Q: What does r2SCAN+rVV10 give for the potassium osmium bromide K2OsBr6 (P2_1/c)?
A: The volume is 30 A^3/atom.
Measurements on K2OsBr6 (Fm-3m) find a volume of 30.35 Å³/atom (diffraction).

Task: estimate the r2SCAN+rVV10 result for AuInTe2 (Ibam).
Answer: volume 31 A^3/atom

Task: estimate the DFT-r2SCAN result for Mn2RuPt3Zn2 intermetallic (P4/mmm).
Answer: volume 14 A^3/atom

Q: What does r2SCAN+U give for the ruthenium vanadium fluoride RuVF8 (P-1)?
A: The volume is 13 A^3/atom.

Q: What does r2SCAN+U give for the indium vanadium fluoride InVF3 (P6_3mc)?
A: The volume is 18 A^3/atom.

Q: What does DFT-PBE give for Rb2KAlF6 (I4/m)?
A: The volume is 17 A^3/atom.

Task: estimate the DFT-r2SCAN result for the lutetium cobalt antimonide LuCoSb (F-43m).
Answer: volume 20 A^3/atom

Task: estimate the DFT-r2SCAN result for ScHf2NbAu2 intermetallic (P4/mmm).
Answer: volume 20 A^3/atom

Q: What does DFT-r2SCAN give for TiOF (I4_1md)?
A: The volume is 13 A^3/atom.

Q: What does DFT-r2SCAN give for K2CdNiF6 (Fm-3m)?
A: The volume is 15 A^3/atom.

Task: estimate the DFT-r2SCAN result for CuPSe4 (C2/c).
Answer: volume 30 A^3/atom

Task: estimate the r2SCAN+rVV10 result for the cesium sodium copper chloride Cs2NaCuCl6 (Fm-3m).
Answer: volume 26 A^3/atom

Task: estimate the DFT-r2SCAN result for the lutetium scandium nitride LuSc3N4 (Pm-3m).
Answer: volume 12 A^3/atom

Task: estimate the HSE06+D3 result for beta-PbO (Pbcm).
Answer: volume 18 A^3/atom
Experimentally, PbO (Pbcm) has a volume of 19.08 Å³/atom (diffraction).

Q: What does r2SCAN+rVV10 give for K4CrSe2Cl3 (R-3m)?
A: The volume is 26 A^3/atom.

Q: What does DFT-r2SCAN give for EuSiF6 (P-31c)?
A: The volume is 14 A^3/atom.

Q: What does r2SCAN+rVV10 give for As2SO6 (P2_12_12)?
A: The volume is 14 A^3/atom.
Experimentally, As2SO6 (P21212) has a volume of 14.12 Å³/atom (diffraction).

Q: What does DFT-r2SCAN give for the calcium lanthanum cobalt oxide CaLaCo2O6 (P2_1)?
A: The volume is 11 A^3/atom.

Q: What does DFT-PBE give for Na3Au intermetallic (P6_3/mcm)?
A: The volume is 32 A^3/atom.

Q: What does DFT-PBE give for BaEu2SiO5 (I4/mcm)?
A: The volume is 15 A^3/atom.

Task: estimate the DFT-r2SCAN result for Co5P3O12 (P1).
Answer: volume 14 A^3/atom

Task: estimate the r2SCAN+rVV10 result for Cs2PtBi2 intermetallic (Cmcm) (spin polarization neglected).
Answer: volume 40 A^3/atom

Task: estimate the DFT-r2SCAN result for CrCsP2S7 (C2).
Answer: volume 26 A^3/atom
In experiments on it, the volume is 24.93 Å³/atom (290 K, diffraction).

Q: What does r2SCAN+rVV10 give for the cesium gadolinium chloride Cs3Gd2Cl9 (P-3m1)?
A: The volume is 32 A^3/atom.

Task: estimate the r2SCAN+rVV10 result for the cesium fluoride CsF3 (P4/mmm).
Answer: volume 24 A^3/atom

Task: estimate the DFT-r2SCAN result for CrAl8 intermetallic (R-3).
Answer: volume 16 A^3/atom

Q: What does DFT-r2SCAN give for the rubidium thallium bismuth oxide RbTlBi2O4 (P1)?
A: The volume is 21 A^3/atom.

Task: estimate the DFT-PBE result for Cs2MoO4 (C2/m).
Answer: volume 24 A^3/atom
Experiment gives Cs2MoO4 (Pnma) a volume of 23.15 Å³/atom (diffraction).

Q: What does DFT-r2SCAN give for the nickel oxide Ni3O4 (Fd-3m)?
A: The volume is 10 A^3/atom.

Task: estimate the DFT-r2SCAN result for CaGeIrO5 (C2/c).
Answer: volume 12 A^3/atom

Task: estimate the DFT-PBE result for WMn2 intermetallic (Fd-3m).
Answer: volume 12 A^3/atom

Task: estimate the DFT-r2SCAN result for Sc2NH3 (P-3m1).
Answer: volume 8 A^3/atom